{"compound": "GeMnNa2O4", "space_group": "Pc", "system": "copper substituting for manganese (Cu_Mn), 1 in every 4 substituted", "method": "BEEF-vdW", "remark": "doubtful: the moment doesn't fit the electron count, so bands are partly filled on this k-mesh", "calculated largest E_g near the Fermi energy [eV]": 1.279, "calculated electronic gap between occupied and empty levels [eV]": 0.000}
{"compound": "roquesite (copper indium disulfide)", "method": "r2SCANh", "calculated largest E_g near the Fermi energy [eV]": 1.030, "calculated electronic gap between occupied and empty levels [eV]": 1.030, "observed": "band gap 1.53 eV (chalcopyrite, 300 K)"}
{"compound": "CdHg2Zn2S5", "space_group": "R3m", "system": "In substituting for Cd, 1 in 4", "method": "HSE06", "calculated largest E_g near the Fermi energy [eV]": 1.000, "calculated electronic gap between occupied and empty levels [eV]": 0.000}
{"compound": "Ba4O13SSi4Zn2", "space_group": "P1", "method": "DD-r2SCANH", "calculated largest E_g near the Fermi energy [eV]": 6.777, "calculated electronic gap between occupied and empty levels [eV]": 6.777}
{"compound": "tricalcium divanadate", "space_group": "C2/m", "method": "PBEsol+U", "calculated largest E_g near the Fermi energy [eV]": 3.732, "calculated electronic gap between occupied and empty levels [eV]": 3.732, "observed": "Ca3V2O8 (R3c): band gap 3.55 eV (powder, UV-vis diffuse reflectance)"}
{"compound": "NaAlPO4F", "space_group": "C2/c", "system": "neutral O interstitial, 48-atom cell", "method": "HSE06", "calculated largest E_g near the Fermi energy [eV]": 7.297, "calculated electronic gap between occupied and empty levels [eV]": 7.297}
{"compound": "montroydite (HgO)", "space_group": "Pnma", "system": "Ge substituting for Hg, 1 in 16", "method": "HSE06", "calculated largest E_g near the Fermi energy [eV]": 1.320, "calculated electronic gap between occupied and empty levels [eV]": 1.320, "observed": "undoped HgO (Pnma): band gap 2.2 eV (at an unstated temperature)"}
{"compound": "AgBaNaS4Sn", "space_group": "I-4", "system": "arsenic substituting for sulfur (As_S), 6.25% As substitution", "method": "HSE06", "calculated largest E_g near the Fermi energy [eV]": 1.147, "calculated electronic gap between occupied and empty levels [eV]": 0.914, "total spin moment m_s of the cell [μB]": 1, "largest atomic spin magnetic moment [μB]": 0.306}